Calculated properties

Task: estimate the PET-MAD-S 1.6 (machine-learned potential) result for VZn3Ga3 (R-3m) (remark: without LO-TO splitting).
Answer: top zone-centre optical mode 278 cm-1

Task: estimate the DFT-PBEsol result for LiScTe2 (P-3m1).
Answer: conduction-band effective mass 0.48 m₀

Q: What does DFT-r2SCAN give for dicopper tin trisulfide (Imm2) (+1% biaxial strain parallel to (001))?
A: The softest optical mode frequency at q = 0 (negative if unstable) is 64.95 cm-1.

Q: What does r2SCAN+SOC give for Ga2AlSbTe3 (Cm)?
A: The computed band gap is 0.35 eV.

Task: estimate the DFT-r2SCAN result for SrAuIn2Ge (I4mm).
Answer: electronic density of states near the Fermi level (within about 0.2 eV) 0.232 states/eV per atom

Task: estimate the Tersoff (force field) result for Si7C (P-4m2) (-2.4% biaxial strain in the (110) plane, other dimensions held).
Answer: strain-induced change in total energy 17.43 meV per atom and mean in-plane stress (negative in compression) -7.138 GPa

Q: What does GFN1-xTB (tight binding) give for Ag7P (Fm-3m) (remark: without LO-TO splitting)?
A: The top zone-centre optical mode is 187 cm-1.

Q: What does r2SCAN+SOC give for V2NbSi2 (P4/mbm) (on the lattice of Ti2NbSi2)?
A: The electronic density of states near the Fermi level (within about 0.2 eV) is 0.741 states/eV per atom.

Task: estimate the PBE0 result for SnGe3Si6 (I-4m2) (-2% [110] uniaxial strain).
Answer: computed lowest direct band-gap energy E_dir 1.458 eV, strain-induced change in total energy 3.148 meV per atom and axial stress under uniaxial loading (tensile positive) -2.246 GPa

Task: estimate the MACE-MPA-0 (machine-learned potential) result for Sr3SiO (Imma).
Answer: Debye temperature (elastic) 316.6 K

Task: estimate the AM05 result for B1 aluminum nitride (-2.4% biaxial strain parallel to (001)) (remark: without LO-TO splitting).
Answer: top zone-centre optical mode 567 cm-1
When AlN (F-43m) is measured, the highest zone-centre phonon is 646 cm⁻¹ (film, infrared spectroscopic ellipsometry).

Q: What does DFT-PBEsol give for chalcopyrite AgTlSe2?
A: The bulk elastic modulus is 50 GPa.

Q: What does HISS give for chalcopyrite MgSiN2 (I-42d)?
A: The computed band gap is 5.48 eV.
In the lab, MgSiN2 (wurtzite-type superstructure, orthorhombic, Pna21) shows a band gap of 5.6 eV (powder, X-ray absorption and emission spectroscopy).

Task: estimate the DFT-PBEsol result for MgCd3Zn3Te7 (R3m).
Answer: direction-averaged hole mass m_h (harmonic mean) 0.203 m₀, G_Hill 16.56 GPa, modulus of elasticity (Hill average) 44.06 GPa, elastic modulus C11 68.01 GPa and elastic modulus C12 30.78 GPa

Task: estimate the HISS result for LaAuS2 (Pmma).
Answer: conduction-band effective mass 0.43 m₀

Q: What does BEEF-vdW give for Cd4Se3Te (Cm)?
A: The atomic volume is 32.2 Å³ per atom.

Q: What does DFT-PBEsol give for BaPdGe3 (I4mm) (at 2 GPa) (remark: without LO-TO splitting)?
A: The top zone-centre optical mode is 214 cm-1.

Q: What does PET-OMat-S (machine-learned potential) give for NaAlSnSe4 (I-4)?
A: The bulk elastic modulus is 18 GPa.

Q: What does MACE-MPA-0 (machine-learned potential) give for Tl2VF6 (Fm-3m)?
A: The atomic volume is 19.2 Å³ per atom.

Task: estimate the DFT-HSE06 result for ScPd2Zn2 (P-3m1) (remark: without LO-TO splitting).
Answer: top zone-centre optical mode 228 cm-1

Task: estimate the MACE-MPA-0 (machine-learned potential) result for δ-AuSn.
Answer: softest optical mode frequency at q = 0 (negative if unstable) 46.10 cm-1

Task: estimate the DFT-PBEsol result for LaAu2Zn2 (I4/mmm) (under uniaxial strain of +1.5% in the [001] direction, other dimensions fixed).
Answer: electronic density of states near the Fermi level (within about 0.2 eV) 0.578 states/eV per atom, strain-induced change in total energy 1.583 meV per atom and axial stress under uniaxial loading (tensile positive) 1.763 GPa

Q: What does TM give for Ti2WIn (P4/mmm)?
A: The electronic density of states near the Fermi level (within about 0.2 eV) is 0.612 states/eV per atom and the mean Fermi speed is 3.560 10⁵ m/s.

Q: What does DFT (LDA) give for MgZn4Se5 (I-4m2) (-3% biaxial strain parallel to (001))?
A: The strain-induced change in total energy is 8.684 meV per atom and the mean in-plane stress (negative in compression) is -2.159 GPa.

Task: estimate the DFT (LDA) result for LaYO3 (P-6m2) (remark: doubtful: it includes the strain energy of another functional's geometry).
Answer: ΔH_f -3.55 eV/atom

Task: estimate the PET-OMat-S (machine-learned potential) result for Ti2WPt (Fm-3m).
Answer: bulk elastic modulus 196 GPa

Task: estimate the DFT-r2SCAN result for NbPt3 (Pm-3m) (cell parameters taken from NbCo3).
Answer: softest optical mode frequency at q = 0 (negative if unstable) 204.9 cm-1

Task: estimate the DFT-HSE06 result for manganese gallium nitride (Pm-3m).
Answer: total magnetic moment per atom 2.50 μ_B/atom

Task: estimate the PET-MAD-S 1.6 (machine-learned potential) result for lithium tetraiodoaluminate (I-4) (under biaxial strain of -1.5% in the (100) plane, other dimensions fixed) (remark: without LO-TO splitting).
Answer: top zone-centre optical mode 337 cm-1

Task: estimate the DFT-PBEsol result for Ti3Co2Cu (P4/mmm) (-3% biaxial strain parallel to (001)).
Answer: electronic density of states near the Fermi level (within about 0.2 eV) 1.154 states/eV per atom, spin polarization near the Fermi level 22.68 %, largest atomic spin magnetic moment 0.619 μ_B, strain-induced change in total energy 8.780 meV per atom and mean in-plane stress (negative in compression) -3.052 GPa

Q: What does DFT-PBEsol give for Rb2NaIrCl6 (I4/m)?
A: The G_Hill is 7.06 GPa, the modulus of elasticity (Hill average) is 19.30 GPa, the elastic modulus C11 is 37.44 GPa, the elastic modulus C12 is 18.88 GPa and the elastic modulus C13 is 17.30 GPa.

Task: estimate the PBEsol+SOC result for Fe2Pt3 (I4/mmm).
Answer: total magnetic moment per atom 1.36 μ_B/atom